crystal  symmetry  system  functional  remark  magnetic moment [μB/atom]  measured
Fe4Ag5  No. 139  lattice fixed to that of Fe4Pt5  HSE06  -  1.32  -
VAu5  No. 10  under biaxial strain of +1.5% in the (001) plane  LDA (VWN)  -  0.00  -
L10 MnPd  P4/mmm  -2.25% uniaxial strain along [110], other dimensions held  SCAN  -  0.00  -
V3Mn6Zn2Cd  No. 65  -  r²SCAN+rVV10  doubtful  1.14  -
CoNi2  I4/mmm  +0.5% biaxial strain in the (001) plane  optB88-vdW  -  0.97  -
Hf2VSe4Te2  No. 156  -  N12-SX  -  0.14  -
PrCrO3  No. 167  -  SCAN+rVV10  -  1.00  -
MnFeAl2  P4/mmm  +1% biaxial strain in the (100) plane  PBEsol  -  0.62  unstrained MnFeAl2 (alloy, Pm-3m): saturation moment per atom = 0.4725 μB (5 K, vibrating sample magnetometry)
PdMn7  No. 225  -  MVS  doubtful: the cells may be in different spin or electronic states, so their differences needn't come from the stated change  2.05  -
FeAsS4  C2/m  -  MS-PBEl  not the ground state  0.17  -
Ru3Mo3N4  P4mm  -  AM05  -  0.04  -
PuCl3  P63/m  +3% biaxial strain in the (0001) plane  PBEsol  -  1.25  -
CoFBr  P21/m  -  r2SCAN  -  1.00  -
MnRu4Ga3  R-3m  -  HSE06  not the ground state  0.29  -
EuAg3Ga  I4mm  -  PBEsol+SOC  -  1.41  -
AgNi  No. 221  -  LDA  -  0.10  -
FeAu5  No. 65  -  PBEsol  -  0.53  -
Fe2Ga2S5  P-3m1  -1.2% uniaxial strain along [11-20]  HSE06  not the ground state  0.89  -
Na2AuCoO4  No. 8  -  HSE06  -  0.00  -
CaOsO4  No. 88  -  HSE06  -  0.00  -
L12-ordered CrPt3  -  -  LDA  -  0.65  saturation moment per atom = 0.545 μB (Cu3Au type, 0 K, ordered state)
Cu4MnSe4  No. 121  at a pressure of 16 GPa  PBEsol  -  0.33  -
CoPtMn  No. 44  -  PBEsol+SOC  doubtful  0.31  -
YCo2GeAs  No. 42  -  PBEsol  -  0.23  -
Fe3PbGe2  P-6m2  -  HSE06  -  1.39  -
YMn2Ga2C  No. 123  ε_[100] = -1%, uniaxial  OFR2  -  0.82  -
CrFeIr2  No. 119  -  PBEsol  doubtful  0.02  -
TiAuAg2  No. 139  -  rSCAN  doubtful: it relaxed to a cell whose proportions differ from the given one's by over 8%  0.31  -
K2NiBr5  No. 107  -  r2SCAN  -  0.12  -
MnS  No. 36  -  PBEsol+U  -  0.00  -
NaAlVO4  No. 82  -  HSE06  -  0.14  -
NaGdSe2  R-3m  -0.8% biaxial strain in the (0001) plane  mTASK  -  1.75  -